1. tantalum hafnium niobium carbide (Ta4HfNb3C4) (P1): DFT (PBEsol) bulk elastic modulus 239 GPa
2. SiGe (P-6m2), at 6 GPa: DFT (r2SCAN) mean atomic volume 20.0 Å^3/atom
3. gallium aluminum antimonide (Ga3AlSb4) (P-4m2): DD-r2SCANH+SOC calculated smallest direct gap 0.800 eV
4. Cs3PS3 (R3m): DFT (PBEsol) enthalpy of formation -0.99 eV atom⁻¹
5. silver nickel indium antimonide (AgNi2InSb) (P3m1): DFT (PBEsol) bulk resistivity × MFP, basal plane 11.74 10⁻¹⁶ Ω m², bulk resistivity × MFP, c direction 24.43 10⁻¹⁶ Ω m², ν_VRH 0.323, v_L (polycrystal) 4.516 km s⁻¹, aggregate shear-wave velocity V_S 2.310 km s⁻¹, elastic-constant Debye temperature T_D 301.6 K
6. tetragonal scheelite bismuth vanadate (I41/a): DFT (PBEsol) mean atomic volume 12.6 Å^3/atom [experimental value: BiVO4 (Pbcn): volume 13.51 Å³/atom (diffraction)]
7. sodium strontium indium fluoride (NaSrInF6) (P312): DFT-LDA enthalpy of formation -3.24 eV atom⁻¹
8. intermetallic TiPdNiAu (I-4m2): hybrid DFT (HSE06) calculated bandgap energy 0.00 eV
9. aluminum selenide (Al2Se5) (I4/m), +1% biaxial strain in the (001) plane, other dimensions held: DFT (PBEsol) calculated bandgap energy 1.65 eV
10. MgNiO2 (I41/amd), +1% biaxial strain in the (001) plane: PBEsol+DMFT (remark: not the ground state) largest persistent d-electron local moment in the paramagnet 1.886 Bohr magnetons, maximum equal-time d-shell moment 1.914 Bohr magnetons
11. intermetallic NbInPb (Cmcm): DFT (r2SCAN) enthalpy of formation 0.18 eV atom⁻¹
12. AcScSeO6 (P312), on the lattice of AcScTeO6: r2SCAN+D3(BJ) static dielectric constant ε_0 17.1
13. intermetallic HfTaNbIr (F-43m): WC (remark: without LO-TO splitting) top zone-centre optical mode 209 cm-1
14. titanium nitride (TiN) (P-6m2): DFT (r2SCAN) electronic DOS in a window of about ±0.2 eV centered on the Fermi energy 0.436 states/eV per atom, average Fermi velocity 2.944 10⁵ m/s, spin polarisation near the Fermi level 39.29 %, maximum atom-resolved spin moment 0.535 Bohr magnetons
15. Cs2MgSiTe4 (I-42m): PET-OMat-S (machine-learned potential) mean atomic volume 39.8 Å^3/atom
16. intermetallic SrCa3Ag (Pm-3m): PET-OMAD-S (machine-learned potential) mean atomic volume 39.6 Å^3/atom
17. TiAuAl2 (P4/mmm): vdW-DF3-opt1 enthalpy of formation -0.53 eV atom⁻¹
18. wurtzite beryllium telluride: HSE06+BSE index of refraction n at a wavelength of 589 nm accounting for electron-hole attraction 2.945 [experimental value: BeTe (F-43m): refractive index 2.65 (at 589 nm)]
19. intermetallic RhZnSn (F-43m): DFT (r2SCAN) enthalpy of formation -0.33 eV atom⁻¹
20. intermetallic Co4PtNi (P6/mmm): BLYP (remark: doubtful: it includes the strain energy of another functional's geometry) enthalpy of formation 0.03 eV atom⁻¹
21. hafnium zirconium titanium oxide (HfZr2TiO8) (Cmm2): hybrid DFT (HSE06) calculated smallest direct gap 4.368 eV
22. In4Al2PSb5 (P3m1): PET-OMat-S (machine-learned potential) enthalpy of formation -0.09 eV atom⁻¹
23. hafnium(IV) nitride (Hf3N4) (R-3m): DD-r2SCANH calculated bandgap energy 2.05 eV [experimental value: Hf3N4 (I-43d): band gap 1.8 eV (at an unstated temperature, by x-ray absorption and emission)]
24. intermetallic BaMgCu2 (R-3m): SOGGA mean atomic volume 23.7 Å^3/atom